Computed values

Calculations on LiSnNO (Pca2$_1$) with DFT (r2SCAN) yield a calculated electronic band gap of 2.00 eV.

Calculations on $\mathrm{V_{Na}}^{0}$ (site 2 of 2) in NaO (P$\bar{6}$2m) (36-atom host supercell, Na-rich regime) with DFT (PBE) yield a formation enthalpy of 2.21 eV.

With DFT (LDA), we obtain for the KLaTi$_2$O$_6$ (1 0 0) surface (I$\bar{4}$2m) (11.1-Å-thick slab) a calculated electronic band gap of 2.28 eV.

With DFT (PBE), we obtain for BiTaO$_4$ (Cmmm) a mean atomic volume of 14.5 A^3/atom. In experiments on BiTaO4 (Pnna), the volume is 13.72 Å³/atom (diffraction).

With DFT (PBEsol), we obtain for $\mathrm{V_{F}}^{0}$ in Tl$_2$SiF$_6$ (Fm$\bar{3}$m) (supercell of 36 atoms) an avg. 1NN radial relaxation around the defect (+ outward, − inward) of 0.133 Å and a greatest distance moved by any host atom of 0.133 Å.

Calculations on $\mathrm{As_{Sb}}$ in aurostibite (AuSb$_2$) (substitution level 1/16) with DFT (r2SCAN) yield a mean density of states in a window of roughly ±0.4 eV centred on E$_F$ of 0.392 states/eV per atom.

Calculations on $\mathrm{Mo_{Te}}^{0}$ (next to 3 Re) in MoRe$_3$S$_4$Te$_4$ (R3m) (48-atom cell, μ$_i$ = μ$_i$(pure element)) with DFT (r2SCAN) yield a formation enthalpy of 2.99 eV.

With DFT (PBEsol), we obtain for InGaAlN$_3$ (Cm) a bulk modulus of 173 GPa.

With DFT (PBEsol), we obtain for Fe (Fm-3m) (remark: doubtful: the k-mesh, or the interpolation on it, may be too coarse) a mean density of states in a window of roughly ±0.4 eV centred on E$_F$ of 1.648 states/eV per atom, an electron spin polarization in an energy window around E$_F$ of -0.72 % and a maximum local spin moment of 0.059 μ_B. Measurements on Fe (γ (fcc)) find an ordered moment of 0.7 μB (for Fe, precipitates in fcc copper, 1.5-4.6 K, neutron diffraction).

Calculations on a (001) slab of YN (thickness ≈ 7 Å, Gd substituted for the outermost Y) with HSE03 yield an electron affinity of 2.57 eV.

Calculations on the FeCoNi (0 1 0) surface (Imm2) (3.5-Å-thick slab) with DFT (PBEsol) yield a mean density of states in a window of roughly ±0.2 eV centred on E$_F$ of 1.517 states/eV per atom, an electron spin polarization in an energy window around E$_F$ of -77.70 % and a maximum local spin moment of 2.768 μ_B.

Calculations on the TiSi2-type TiGe$_2$ (1 0 0) surface (3.8-Å-thick slab) with DFT (PBE) yield an average distance from each atom to its closest neighbor of 2.542 Å, a separation of the film's two opposite outermost atomic planes of 2.445 Å and a min. internuclear distance of 2.455 Å.

With DFT (PBEsol), we obtain for the (101) surface of Mo2Co (I4/mcm) (5.5 Å film) an average distance from each atom to its closest neighbor of 2.414 Å, a separation of the film's two opposite outermost atomic planes of 3.927 Å and a min. internuclear distance of 2.337 Å.

With hybrid DFT (HSE06), we obtain for trigonal SbI$_3$ (remark: doubtful: the step to a band edge, which was taken from another method's bands, may not hold here) a calculated electronic band gap of 2.63 eV. As measured, SbI3 (R-3) has a band gap of 2.3 eV.

Calculations on GaAlAsSb (R3m) with SevenNet-0 (machine-learned potential) yield a ΔE$_f$ of -0.26 eV/atom.

Calculations on As substituting for Te in Cd3Se2Te (P3m1) (1 in 4) with DFT (PBEsol) (remark: doubtful: the moment doesn't fit the electron count, so bands are partly filled on this k-mesh) yield a net magnetic moment of the simulation cell (spin only) of 0.555 μ_B and a maximum local spin moment of 0.108 μ_B.

With DFT (PBEsol), we obtain for Nd2CuO4 (I4/mmm) a ΔE$_f$ of -2.66 eV/atom.

Calculations on an atomically thin sheet of Sb$_2$S$_3$ with DFT (PBE) yield an electron affinity of 4.30 eV.

With DFT (PBEsol), we obtain for the CuTaO$_3$ (11$\bar{2}$0) surface (R$\bar{3}$c) (10.3-Å-thick slab) a calculated electronic band gap of 1.25 eV. In the lab, bulk CuTaO3 (R-3c) shows a band gap of 2.23 eV (powder, diffuse reflectance).

Calculations on HfTiO$_4$ (Pc) with DFT (PBEsol) yield a mean atomic volume of 10.7 A^3/atom.

Calculations on a neutral Ge vacancy (site 5 of 5) in SnSi4Ge5 (Cm) (30-atom cell) with PW91 yield a calculated HOMO-LUMO gap of 0.000 eV.

Calculations on the Ag$_2$Tl$_2$AsCl (1 0 0) surface (Pmn2$_1$) (4.6-Å-thick slab) with DFT (PBEsol) yield a calculated electronic band gap of 1.23 eV.

Calculations on the IrCo$_2$ (1 0 0) surface (Immm) (6.4-Å-thick slab) with SevenNet-l3i5 (machine-learned potential) yield a surface energy σ of 3.47 J m-2.

Calculations on the CoPtNi (11$\bar{2}$0) surface (P3m1) (3.9-Å-thick slab) with DFT (PBEsol) yield a surface energy σ of 2.44 J m-2.

With PET-MAD-S 1.6 (machine-learned potential), we obtain for the BaSrBi (1 0 0) surface (I4/mmm) (5.1-Å-thick slab) a surface energy σ of 0.32 J m-2.

Calculations on an atomically thin sheet of Sn$_2$Ge$_2$TeSe$_3$ with DFT (r2SCAN) (remark: doubtful) yield an E$_{vac}$ − E$_{VBM}$ of 4.09 eV.

Calculations on InGaB$_2$N$_4$ (I$\bar{4}$) with DFT (PBEsol) yield a lattice parameter a of 4.309 Å, a c-axis lattice parameter of 7.684 Å, a crystallographic density D$_x$ of 6.102 g/cm³, an average distance from each atom to its closest neighbor of 1.713 Å and a mean separation ⟨d⟩ between indium and its 4 closest neighbors of 2.097 Å.

Calculations on $\mathrm{Bi_{Se}}$ in a sheet of Al$_2$TeSe (substitution level 1/12) with hybrid DFT (HSE06) (remark: doubtful) yield an electron affinity of 4.80 eV.

With DFT (PBEsol), we obtain for Cu substituting for Pd in ZrTiPd2Sn2 (P-4m2) (12.5% Cu) a calculated maximum bandgap in the neighbourhood of the Fermi energy of 0.352 eV and a calculated HOMO-LUMO gap of 0.000 eV.

With DFT (PBE), we obtain for the Ga$_3$PAsSb (11$\bar{2}$0) surface (P3m1) (4.1-Å-thick slab) an electron affinity of 3.72 eV.

With PET-MAD-S 1.6 (machine-learned potential), we obtain for $\mathrm{Nb_{W}}^{0}$ (next to 3 S and 3 Se) in Nb$_2$W$_2$S$_5$Se$_3$ (P3m1) (48-atom cell, μ$_i$ = μ$_i$(pure element)) (remark: doubtful: it includes the strain energy of another functional's geometry) a formation enthalpy of -1.10 eV.

With r²SCAN+D3(BJ)-ATM, we obtain for an atomically thin sheet of WSSe (Pm) (layer count 4) an energy of cleavage of 0.35 J m-2.